- chalcopyrite copper aluminum disulfide (space group I$\bar{4}$2d, no. 122): DFT-HSE06 calculated band gap 3.12 eV [experiment: band gap = 3.45 eV]
- Ti$_{2}$NO (space group R$\bar{3}$m, no. 166): DFT-PBEsol calculated band gap 0.00 eV
- beta-silicon carbide: HSE06@PBE calculated band gap 2.30 eV [experiment: band gap = 2.3 eV (3C, indirect)]
- Ga3Al2P5 (space group Cm), (010) surface, 5.7 Å film: HSE06@PBE calculated band gap 1.12 eV
- beta-silicon nitride: DFT (LDA) calculated band gap 4.14 eV [experiment: Si3N4 (γ, spinel, Fd-3m): band gap = 5.05 eV (direct)]
- CdCl$_{2}$ (cadmium chloride) (space group R$\bar{3}$m, no. 166), free-standing 2D crystal, 1-layer slab: HSE06@PBE calculated band gap 5.31 eV [experiment: bulk CdCl2 (R-3m): band gap = 6.4 eV (single crystal, near-normal-incidence reflectance)]
- In$_{5}$GaP$_{2}$As$_{4}$ (space group Pm, no. 6): PBE+D3 calculated band gap 0.00 eV
- ordered AlTe$_{0.25}$Se$_{0.375}$S$_{0.375}$ (space group Cm, no. 8): HSE06@PBE calculated band gap 1.82 eV
- TaS$_{2}$ (tantalum disulfide) (space group R$\bar{3}$m, no. 166): rev-vdW-DF2 calculated band gap 0.00 eV
- hexagonal cadmium selenide (10$\bar{1}$0), 15.2 Å thick film: DFT-HSE06 calculated band gap 1.92 eV [experiment: bulk CdSe (P63mc): band gap = 1.74 eV (300 K)]
- ordered Mg$_{0.5}$Cd$_{0.5}$Cu$_{2}$SiSe$_{4}$ (space group Pm, no. 6): DFT-HSE06 calculated band gap 1.84 eV
- CsCl-type PtAl (1 1 0), 6.6 Å thick film: DFT-PBE calculated band gap 0.00 eV [experiment: bulk PtAl (cubic chiral B20 (FeSi type), P213): band gap = 0 eV (metallic, no gap)]
- cubic K$_{2}$LiAlF$_{6}$: PBE+D2 calculated band gap 7.45 eV
- Pb4Al2TaNbO12 (space group I4/mmm): HSE06@PBE calculated band gap 2.64 eV
- Pt2Au (space group C2/c): optB88-vdW calculated band gap 0.00 eV
- NbSn$_{2}$Se$_{6}$ (space group C2/m, no. 12), free-standing 2D crystal, 1-layer slab: PBE+D3(BJ) calculated band gap 0.00 eV
- PbSe (lead selenide), (110)-oriented film, thickness ≈ 13 Å, Cd substituted for the outermost Pb: HSE06@PBE calculated band gap 0.69 eV
- NaSc₃HgSb₂As₂ (space group #35): vdW-DF-C09 calculated band gap 0.26 eV
- W$_{3}$AlMo$_{2}$N$_{6}$ (space group Cm, no. 8): optB88-vdW calculated band gap 0.00 eV
- SnO (tin monoxide) (space group Pmn2$_{1}$, no. 31), free-standing 2D crystal, 2 layers thick: rev-vdW-DF2 calculated band gap 2.11 eV [experiment: SnO (P4/nmm): optical gap = 4.2 eV (nanostructure, 1 layer, electron energy-loss onset)]
- ordered In$_{0.75}$Ga$_{0.25}$N (0 1 0) (space group Cm, no. 8), 3.4 Å thick film: DFT-PBEsol calculated band gap 1.21 eV
- molybdenum trioxide-II (space group P2$_{1}$/m, no. 11), free-standing 2D crystal, 1-layer slab: r2SCAN+rVV10 calculated band gap 1.96 eV [experiment: bulk MoO3 (orthorhombic layered, Pnma): band gap = 3.0 eV]
- MnFeTe$_{2}$ (10$\bar{1}$0) (space group P$\bar{3}$m1, no. 164), 3.6 Å thick film: DFT (LDA) calculated band gap 0.00 eV
- Sn$_{2}$GeS$_{2}$Se$_{3}$Te, free-standing 2D crystal: DFT-HSE06 calculated band gap 0.00 eV